{"compound": "VAlO3", "space_group": "R32", "system": "+1.5% biaxial strain in (0001), no Poisson relaxation", "method": "AM05", "theoretical band-gap energy [eV]": 0.0}
{"compound": "CdAs2O6", "space_group": "P-31m", "system": "+2% biaxial strain in the (0001) plane", "method": "HSE06+D3(BJ)", "theoretical band-gap energy [eV]": 3.5}
{"compound": "MgCdW2O6", "space_group": "Pmn21", "system": "-1.2% biaxial strain parallel to (010)", "method": "GGA-PBEsol", "theoretical band-gap energy [eV]": 0.0}
{"compound": "KBiTi2O6", "space_group": "P4/mmm", "system": "fixed KBiHf2O6 cell", "measured": "unstrained K0.5Bi0.5TiO3 (alloy, P4mm): optical gap = 3.01 eV (ceramic, direct, (αhν)^2 plot, UV-visible Tauc plot)", "method": "PBE0", "theoretical band-gap energy [eV]": 3.6}
{"compound": "TiSnSi2O8", "space_group": "Pmmn", "method": "HSEsol", "theoretical band-gap energy [eV]": 3.5}
{"compound": "WCo7", "space_group": "P4/mmm", "method": "r²SCAN", "theoretical band-gap energy [eV]": 0.0}
{"compound": "GaAlO3", "space_group": "R3c", "system": "+0.5% uniaxial strain along [1-100]", "measured": "GaAlO3 (alloy, R-3c): band gap = 6.45 eV (film, XPS energy-loss onset)", "method": "r²SCAN", "theoretical band-gap energy [eV]": 4.7}
{"compound": "MgZnO2", "space_group": "P3m1", "system": "-1.5% biaxial strain in the (0001) plane", "measured": "Mg0.5Zn0.5O (alloy): band gap = 4.5 eV (film, metastable solid solution)", "method": "PBEsol+D3(BJ)", "theoretical band-gap energy [eV]": 1.9}